{"compound": "Sr2NbTiO6", "space_group": "P4/mmm", "method": "DFT (PBEsol)", "average volume per atom [Å3/atom]": 12.6}
{"compound": "4H-ZnS", "space_group": "P63mc", "system": "started as P63mc", "method": "DFT (PBEsol)", "average volume per atom [Å3/atom]": 19.2, "measured": "volume = 19.81 Å³/atom (4-layer polytype, diffraction)"}
{"compound": "ordered Mg0.5Zn0.5Te", "space_group": "#156", "method": "PET-OMat-S (machine-learned potential)", "average volume per atom [Å3/atom]": 32.1}
{"compound": "ordered In0.75Ga0.25Te0.5Se0.5", "space_group": "#156", "system": "+0.8% [11-20] uniaxial strain", "method": "PBE+D3(BJ)", "average volume per atom [Å3/atom]": 31.2}